DFT results

[rVV10] W (Im-3m): volume = 16.5 Å³/atom; vs observed: volume = 15.85 Å³/atom (298 K, diffraction)